Calculated properties

Crystal  Symmetry  Case  Functional  Result  lab value
NbWSe5  P21/m  +0.8% biaxial strain in the (100) plane  GFN1-xTB (tight binding)  volume per atom 18.6 A^3/atom  -
Pd4 V5 W3  I4mm  I4mm ordering, 33% unlike pairs  HISS  near-Fermi-level density of states (DOS, window half-width ≈ 0.4 eV) 0.484 states/eV per atom  -
Ge2 Ni3 Pt1  P6̄m2  -  N12  E_form -0.40 eV/atom  -
Be1 Bi1 Na1  P4/nmm  -  TASK  mh* (harmonic average over directions) 0.215 m₀  -
C3 Ge7 Si4  R3m  -  BEEF-vdW  near-Fermi-level density of states (DOS, window half-width ≈ 0.4 eV) 0.082 states/eV per atom  -
InAlP2  P-4m2  +2% uniaxial strain along [001]  MACE-MPA-0 (machine-learned potential)  volume per atom 23.6 A^3/atom  -
Hf2 S6 V1  R3̄  (0001)-plane biaxial strain: +3%, cell clamped out of plane  rev-vdW-DF2  magnetic moment 0.11 μB/atom  -
La₂Zr₂O₇ pyrochlore  -  (001)-plane biaxial strain: +2%, cell clamped out of plane  hybrid DFT (HSE06)  conduction-band effective mass 0.81 m₀  -
C₆H₁₆Al₂Cl₄N₂  P1̄  -  r2SCAN+D3(BJ)  longest Cl bond length in the first coordination shell 2.117 Å  -
Ba2 O9 Pb1 Zr3  C2  +3.6% (100) biaxial strain  DFT (r2SCAN)  lattice constant a 10.03 Å; unit cell dimension b 6.182 Å; unit-cell edge length c 7.525 Å; ρ 6.401 g/cm^3; mean NN distance 2.193 Å; shortest Zr–X distance (X in the first shell) 2.044 Å  -
Al2 B1 Ga2 P5  R3m  R3m ordering, 14% unlike pairs  hybrid DFT (HSE06)  relative energy taking the R3m atomic ordering with 43% unlike-species pairs as zero 1.123 meV/atom  -
Ca1 Ir1 La1 Zn1  Amm2  -  DFT (r2SCAN)  longest Ca bond length in the first coordination shell 3.235 Å  -
4H-ZnS  P63mc  +3.6% shear strain between [0001] and [1-100]  DFT-PBEsol  conduction-band effective mass 0.17 m₀  unstrained ZnS (phase not stated): electron mass = 0.28 m_e (at Γ)
Cs1 Li1 O4 Os1  I4̄  -  MACE-MPA-0 (machine-learned potential)  C44 6.04 GPa; Poisson's ratio from the Hill-averaged bulk and shear moduli 0.333; polycrystalline P-wave velocity 2.841 km s⁻¹; vt (polycrystal) 1.421 km s⁻¹; θD from the mean sound velocity 171.0 K  -
P1 Ta1  I4₁md  -1.5% (100) biaxial strain  DFT-PBEsol  reflectance at 589 nm 51.25 %; n at 589 nm 4.392; n at 193 nm 2.567; extinction coefficient at 193 nm 2.844  -
Li3 N1  Cmcm  -  hybrid DFT (HSE06)  volume per atom 8.3 A^3/atom  Li3 N1 (P6/mmm): volume = 11.36 Å³/atom (diffraction)